{"formula": "YAP (yttrium orthoaluminate)", "case": "+2.4% [100] uniaxial strain, lateral dimensions fixed", "xc": "HSE06 hybrid DFT", "calculated smallest direct gap [eV]": 7.355}
{"formula": "CsCu3SSe", "sg": "P3m1", "xc": "HSE03", "calculated smallest direct gap [eV]": 2.864, "hole mass (harmonic mean over directions) [m_e]": 0.785}
{"formula": "BaSrBiAsO6", "sg": "R3", "xc": "HSE06 hybrid DFT", "calculated smallest direct gap [eV]": 3.895}
{"formula": "ordered In0.2Al0.8N", "sg": "R-3m", "case": "(0001) plane strained biaxially by +0.8%", "xc": "HSE06 hybrid DFT", "calculated smallest direct gap [eV]": 4.499, "experimental value": "In0.2Al0.8N (alloy, P63mc): band gap 4.44 eV (film, in the basal plane, 300 K, spectroscopic ellipsometry)"}